C6H7O2N3 (P212121): calculated and measured properties

Volume. Calculations give 8.66 Å³/atom with r²SCAN+D4. In the lab it is 8.92 Å³/atom (100 K, diffraction) and 9.30 Å³/atom (293 K, diffraction).